Calculations on dwornikite (NiSO₄·H₂O) with r²SCAN yield a cell volume per atom of 9.5 Å³/atom. Experimentally, NiSO4·H2O (C2/c) has a volume of 9.52 Å³/atom (273 K, diffraction). With r2SCAN+rVV10, we obtain for cubic KI (potassium iodide) (Fm3̄m) an εs of 4.7. Experimentally, it has a static permittivity of 5.1 (cubic).